Computed values

tantalum pentoxide (Cmmm, no. 65), +2% [010] uniaxial strain, lateral dimensions fixed | DFT-LDA | calculated energy gap 2.0 eV [experiment: unstrained Ta2O5 (orthorhombic): band gap = 4.1 eV]
NiAs-type MoN (P63/mmc), +2.25% uniaxial strain along [0001] | GGA-PBE | calculated energy gap 0.0 eV [experiment: unstrained MoN (hexagonal, ordered, P63mc): band gap = 0 eV (a metal, no gap)]
B3P2Sb (Cmc2_1, no. 36), in the B3P2As lattice | HSE | calculated energy gap 0.8 eV
orthorhombic LaScO3 (Pnma), +3% uniaxial strain along [100] | GGA-PBE | calculated energy gap 4.1 eV [experiment: unstrained LaScO3 (Pnma): band gap = 6.0 eV (onset of optical conductivity)]
Ga2N6ScY3 (Cm, no. 8) | AM05 | calculated energy gap 1.8 eV
FeTeS (Pmn21) | GW (G0W0 from PBE) | calculated energy gap 0.7 eV
Nb4AsP3 (Pmm2), +1.5% uniaxial strain along [010] | r2SCAN+rVV10 | calculated energy gap 0.0 eV
F12LiNaSb2 (R-3m, no. 166), ε_biax = +1.6% in the (10-10) plane | GGA-PBE | calculated energy gap 4.7 eV
chromium(II) iodide (P2_1, no. 4), ε_biax = +3% in the (010) plane | HSE | calculated energy gap 2.4 eV
HfO8Zr3 (P-43m, no. 215) | PBE0 | calculated energy gap 6.6 eV
tantalum(V) nitride (Cmcm, no. 63), ε_biax = -3% in the (001) plane | GGA-PBE | calculated energy gap 1.0 eV
SSeW (P-3m1, no. 164) | HSE06@PBE | calculated energy gap 1.2 eV [experiment: SSeW (P3m1): optical gap = 1.89 eV (film, 1 layer, 4 K, reflectance contrast and photoluminescence)]
GaN2Y (P3m1, no. 156) | DFT-LDA | calculated energy gap 1.2 eV
MoN3NbTi (Amm2, no. 38), under biaxial strain of +1.6% in the (001) plane, other dimensions fixed | optB88-vdW | calculated energy gap 0.0 eV
AgLaO6Ti2 (P4/mmm, no. 123), ε_biax = +2.4% in the (001) plane | r²SCAN | calculated energy gap 2.1 eV
AlCu2O4Sc (C2/m, no. 12), in the Cu2InAlO4 lattice | DFT-LDA | calculated energy gap 1.9 eV
AlAs6GaIn4 (Cm, no. 8), external pressure of 4 GPa | r2SCANh | calculated energy gap 1.3 eV
GaK3Se3 (P2_1/c, no. 14) | GGA-PBE | calculated energy gap 2.1 eV
CdMgTe4Zn2 (Pmm2, no. 25) | HSE06@PBE | calculated energy gap 1.9 eV
GeN4Si2 (P2_1/m, no. 11), under biaxial strain of +1% in the (010) plane, other dimensions fixed | HSE06@PBE | calculated energy gap 5.0 eV
N4Nb3Ta (C2, no. 5), C2 ordered phase, 44% dissimilar pairs | GGA-PBEsol | calculated energy gap 0.0 eV
NbSSe, sheet, +4.5% uniaxial strain in its plane, at right angles to a shortest lattice vector | DFT-LDA | calculated energy gap 0.0 eV
CdO6Si2Sn (C2/c, no. 15), ε_biax = -2.4% in the (001) plane | optB88-vdW | calculated energy gap 3.2 eV
In6O12Te (R-3, no. 148) | r²SCAN | calculated energy gap 1.8 eV
MnSi2V (P2_1, no. 4), -1.2% uniaxial deformation along [010] | GGA-PBEsol | calculated energy gap 0.0 eV
KO3PdY (Imm2, no. 44), in the KYCuO3 lattice | r²SCAN | calculated energy gap 1.2 eV
Al2AsSb (P-4m2, no. 115) | PW91+SOC | calculated energy gap 0.6 eV
As2Ga4PSb (P-42m, no. 111) | HSE06@PBE | calculated energy gap 0.8 eV
CoINiP (P3m1, no. 156) | DFT-LDA | calculated energy gap 0.0 eV
Pb2ZrTiO6 (R3m) | PBE0 | calculated energy gap 4.8 eV
BiO3Sc (Cc, no. 9), ε_biax = -1.2% in the (100) plane | GGA-PBEsol | calculated energy gap 2.5 eV
BaCaO6Ti2 (Amm2, no. 38) | HSE | calculated energy gap 3.6 eV